First-principles data

Crystal & Symmetry & Case & Functional & Remark & Average volume per atom [Å^3/atom] & measured \\
\hline
NbO$_{2}$ & C2/m, #12 & - & r2SCAN & - & 13.5 & NbO2 (I41/a): volume = 11.71 Å³/atom (diffraction) \\
InGa6P4As3 & R3m & - & PBEsol & - & 21.9 & - \\
Ir$_{6}$CrTi & P4/mmm, #123 & - & r2SCAN & doubtful & 14.0 & - \\
CoFe$_{3}$Si$_{4}$ & R3, #146 & +1.2% (0001) biaxial strain & MACE-MPA-0 (machine-learned potential) & - & 10.8 & - \\
Ru$_{3}$Nb & I4/mmm, #139 & -1.2% [001] uniaxial strain & PBEsol & - & 14.3 & - \\
GeSiCSn & I2$_{1}$2$_{1}$2$_{1}$, #24 & +1% [010] uniaxial strain & HSE06 & - & 17.9 & - \\
Pd6NiBi & P4/mmm & +2% uniaxial strain along [001] & LDA & - & 14.8 & - \\
Al$_{3}$Ga$_{2}$InAs$_{6}$ & P3m1, #156 & - & GFN1-xTB (tight binding) & - & 22.9 & - \\
AlMo$_{4}$W$_{2}$Ti & R-3m, #166 & R-3m chemical order, 100% hetero-pairs & r2SCAN & - & 15.6 & - \\
Al$_{4}$Ga$_{4}$Se$_{7}$S & P3m1, #156 & at 1.5 gigapascals & PET-MAD-S 1.6+D3(BJ) (machine-learned potential) & - & 23.2 & - \\
RuW$_{5}$Ta$_{6}$ & Immm, #71 & - & SOGGA11 & - & 17.0 & - \\
B1 YN & - & +0.75% [001] uniaxial strain & LDA & - & 14.1 & unstrained YN (Fm-3m): volume = 14.50 Å³/atom (diffraction) \\